When Cu(NO3)2 (Pmn21) is measured, the volume is 12.92 Å³/atom (diffraction). Cu(NO3)2 (P21/c) was studied in r2SCAN, where its atomic volume equals 13.9 Å³ per atom.

Experiment gives Al2BaO4 (P6322) a volume of 14.82 Å³/atom (diffraction). Within r2SCAN, tetragonal Al2BaO4 (I-4) is found to have an atomic volume of 15.9 Å³ per atom.

Experimentally, K2GeF6 (P-3m1) has a volume of 14.13 Å³/atom (diffraction). Within r2SCAN, cubic K2GeF6 is found to have an atomic volume of 15.1 Å³ per atom.

Within r2SCAN, tetragonal AlMnLiSb2 (P-4m2) is found to have an atomic volume of 26.0 Å³ per atom.

Within r2SCAN, rhombohedral V2Ni2Sr4O11 (R32) is found to have an atomic volume of 13.2 Å³ per atom.

Within r2SCAN, cubic InIrNbLi (F-43m) is found to have an atomic volume of 15.9 Å³ per atom.

Tl2GdO2Cl (P-3m1) was studied in r2SCAN+rVV10, where its atomic volume equals 20.2 Å³ per atom.

Within r2SCAN+rVV10, monoclinic ordered ThGe0.5Si0.5F8 (Pm) is found to have an atomic volume of 14.5 Å³ per atom.

Within r2SCAN, RbMn2(PO4)2 (P-1) is found to have an atomic volume of 13.9 Å³ per atom.

Within r2SCAN+U, trigonal MnLiOF (P3m1) is found to have an atomic volume of 12.2 Å³ per atom.

orthorhombic Cu2RbCl3 (Cmcm) was studied in HSE06, where its atomic volume equals 26.3 Å³ per atom.

rhombohedral HfHg2I6 (R-3) was studied in vdW-DF3-opt2, where its atomic volume equals 37.2 Å³ per atom.

Within r2SCAN, orthorhombic AlCuTi (Cmcm) (no spin) is found to have an atomic volume of 14.3 Å³ per atom.

Within r2SCAN, RbFeN2 (Fd-3m) is found to have an atomic volume of 15.5 Å³ per atom.

Within r2SCAN+U, monoclinic RuCoBa2O6 (C2/m) is found to have an atomic volume of 13.3 Å³ per atom.

Experiment gives CdI2 (P3m1) a volume of 35.45 Å³/atom (diffraction). 4H-CdI2 (P6_3mc) was studied in HSEsol, where its atomic volume equals 36.4 Å³ per atom.

tetragonal CuMnP (P4_222) was studied in r2SCAN, where its atomic volume equals 14.5 Å³ per atom.

cubic ReBe3N4 (P-43m) was studied in r2SCAN, where its atomic volume equals 8.9 Å³ per atom.

YPtAl2 (Cmcm) was studied in r2SCAN, where its atomic volume equals 19.0 Å³ per atom.

Within PBE, monoclinic Lu4O4SeS (P2/c) is found to have an atomic volume of 16.1 Å³ per atom.

hexagonal antiperovskite Ba3SbN (P6_3/mmc) was studied in PBE, where its atomic volume equals 33.7 Å³ per atom.

Within r2SCAN+rVV10, As2PoTe2 (C2/m) is found to have an atomic volume of 29.7 Å³ per atom.

Within PBE, CsRbSr2F6 (R3) is found to have an atomic volume of 23.7 Å³ per atom.

Within r2SCAN+U+rVV10, triclinic Mn2SrO4 (P-1) is found to have an atomic volume of 13.2 Å³ per atom.